DFT results

| Crystal | Symmetry | System | Theory | Remark | Result | experiment |
|---|---|---|---|---|---|---|
| tetragonal LiCd2AlSe4 | I-4 | under 4 GPa | r2SCAN+D4 | - | average electronic part of the relative permittivity 5.474; polarization-averaged long-wavelength refractive index 2.340; birefringence Δn (n_e − n_o) -0.038 | - |
| rhombohedral PbB2HfSe6 | R-3 | - | r2SCAN | - | average electronic part of the relative permittivity 8.943; polarization-averaged long-wavelength refractive index 2.990 | - |
| rhombohedral Cd3Zn4S7 | R3m | - | PBEsol | doubtful | average electronic part of the relative permittivity 6.290; orientation-averaged phonon thermal conductivity at 300 K 7.588 W/m·K; 300 K lattice thermal conductivity (LTC) transverse to the c axis 8.077 W/m·K; c-axis component of the lattice thermal conductivity tensor at 300 K 6.612 W/m·K; directionally averaged lattice thermal conductivity at 300 K without isotope scattering 7.896 W/m·K; polarization-averaged long-wavelength refractive index 2.508 | - |
| cubic Cs2AgRhF6 | Fm-3m | keeping the Cs2KRhF6 lattice | PBEsol | doubtful | average electronic part of the relative permittivity 3.215; polarization-averaged long-wavelength refractive index 1.793 | - |
| tetragonal BeCdO2 | P-4m2 | - | N12 | doubtful | average electronic part of the relative permittivity 4.776; polarization-averaged long-wavelength refractive index 2.186 | - |
| orthorhombic BaO2 | Immm | - | r2SCAN+D3(BJ)-ATM | - | average electronic part of the relative permittivity 3.221; polarization-averaged long-wavelength refractive index 1.795 | BaO2 (I4/mmm): refractive index 1.85 (at 589 nm, greatest principal value) |
| rhombohedral ZnHfO3 | R-3 | - | r2SCAN+D3(BJ)-ATM | - | average electronic part of the relative permittivity 4.331; polarization-averaged long-wavelength refractive index 2.081; birefringence Δn (n_e − n_o) -0.121 | - |
| tetragonal Zn2SnTe4 | I-4 | - | r2SCAN | doubtful | average electronic part of the relative permittivity 9.609; polarization-averaged long-wavelength refractive index 3.100 | - |
| triclinic Ge3Se4O2 | P1 | - | PBEsol | - | average electronic part of the relative permittivity 8.133; polarization-averaged long-wavelength refractive index 2.852 | - |
| monoclinic ScBiO3 | Cc | - | PBEsol | - | average electronic part of the relative permittivity 5.979; polarization-averaged long-wavelength refractive index 2.445 | - |
| rhombohedral LaScO3 | R-3 | - | r2SCAN | - | average electronic part of the relative permittivity 4.385; polarization-averaged long-wavelength refractive index 2.094; birefringence Δn (n_e − n_o) -0.050 | LaScO3 (Pnma): refractive index 2.11 (film, ellipsometry at 400 nm) |
| trigonal CaTlO6Cl | P312 | - | GAM | doubtful | average electronic part of the relative permittivity 4.375; polarization-averaged long-wavelength refractive index 2.092 | - |